First-principles data

Formula; Space group; System; Functional; Remark; Result; expt.
WMoS3Se; Pmc21; Sb substituting for S (site 3 of 3), 1 in 12; rVV10; doubtful: the moment doesn't fit the electron count, so bands are partly filled on this k-mesh; "total spin magnetic moment of the cell 0.618 Bohr magnetons; largest local spin magnetic moment μ_spin 0.094 Bohr magnetons"; -
In₃AlAs₄; Cm, no. 8; neutral In-on-As antisite (site 4 of 8), cell size N_atoms = 48; r2SCAN; doubtful: the moment doesn't fit the electron count, so bands are partly filled on this k-mesh; "total spin magnetic moment of the cell 0.667 Bohr magnetons; largest local spin magnetic moment μ_spin 0.089 Bohr magnetons"; -
KCuS; P6₃/mmc, no. 194; substitutional Ag impurity at the K site, on 1 of 8 sublattice sites; r2SCAN; -; ΔE_sub 2.45 eV; -
AgTlI₂; I4/mcm, no. 140; (101) slab, 11.1 Å thin film; TM; -; electron affinity (EA) 3.47 eV; -
Pd8GaTe2; P-1; (010) surface, 12.0 Å film; rev-vdW-DF2; doubtful: it includes the strain energy of another functional's geometry; E_surf 1.01 J/m2; -
MnSe₂O₅; C2/c, no. 15; -; r2SCAN+rVV10; -; largest local spin magnetic moment μ_spin 4.409 Bohr magnetons; -
Ag₈Sn; I4/mmm, no. 139; -; HSE06; -; volume per atom 18.3 Å3/atom; -
FeRu3Zn12; Amm2; -; HSE12s; -; magnetization M 0.32 μB/atom; -
In₂SSe₂; C2/m, no. 12; isolated sheet, 1L; r2SCAN+D3(BJ); -; "average nearest-neighbor distance 2.574 angstrom; thickness between the outermost atoms 7.634 angstrom; unit-cell parameter a 3.964 angstrom; unit cell dimension b 6.809 angstrom"; -
LaRh2Zn5; Immm; In substituting for Zn (9-fold site), 1 in 20; PBEsol; -; ΔE_sub -0.04 eV; -
Ni₃Ge; -; (100)-oriented slab, slab thickness of about 9 Å; PBEsol; -; workfunction 4.86 eV; -
Zr2TiN; Immm; neutral C interstitial, 36-atom cell; LDA; -; electronic density of states near the Fermi level (within about 0.4 eV) 0.739 states/eV per atom; -
MnCo₅Ga₆; Immm, no. 71; (001) slab, 6.0 Å thin film; r2SCAN+rVV10; doubtful; "electronic density of states near the Fermi level (within about 0.2 eV) 0.343 states/eV per atom; electron spin polarization in an energy window around EF -0.26 %; largest local spin magnetic moment μ_spin 3.599 Bohr magnetons"; -
MgPb2S2Se; P-3m1; -; HISS; -; CBM effective mass 0.28 m₀; -
Hg3STe2; Cmc21; (010) surface, 7.7 Å film; HISS; -; calculated band gap 1.67 eV; -
PuRh3; Pm-3m; (111) surface, 6.8 Å film; PBEsol; -; E_surf 2.10 J/m2; -
W₂Mo₂GeSi₇; P4mm, no. 99; neutral vacancy on the W sublattice (next to 4 Ge and 6 Si), cell size N_atoms = 48; HSEsol; -; electronic density of states near the Fermi level (within about 0.4 eV) 0.113 states/eV per atom; -
Ba₅As₂; C2/c, no. 15; -; HSE06; -; calculated band gap 0.00 eV; -
Sc₃Cu₃SiGe₂; P31m, no. 157; substitutional Au impurity at the Cu site, on 1 of 9 sublattice sites; HSE06; -; electronic density of states near the Fermi level (within about 0.4 eV) 0.131 states/eV per atom; -
AsS₂; P3̄m1, no. 164; -; r2SCAN+rVV10; -; electronic density of states near the Fermi level (within about 0.4 eV) 0.425 states/eV per atom; -
L1₂-ordered Pt₃Ag; -; (311) slab, 4.8 Å thin film; optB88-vdW; -; electronic density of states near the Fermi level (within about 0.2 eV) 1.025 states/eV per atom; -
MgO₂; Pa3̄, no. 205; substitutional Sc impurity at the Mg site, on 1 of 16 sublattice sites; DD-r2SCANH; -; "calculated widest band gap in the vicinity of the Fermi level 5.910 eV; calculated HOMO-LUMO energy gap ΔEHL 0.000 eV; total spin magnetic moment of the cell 1 Bohr magnetons; largest local spin magnetic moment μ_spin 0.160 Bohr magnetons"; MgO2 (Pa-3): optical gap = 4.41 eV (nanostructure, UV-Vis absorption)
Ca₄Te₃Se; Pm3̄m, no. 221; -; PBEsol; -; "calculated widest band gap in the vicinity of the Fermi level 1.462 eV; calculated HOMO-LUMO energy gap ΔEHL 1.462 eV"; -
HfMnAu₄; P4/mmm, no. 123; (110) slab, 9.8 Å thin film; PBEsol; -; magnetization M 0.64 μB/atom; -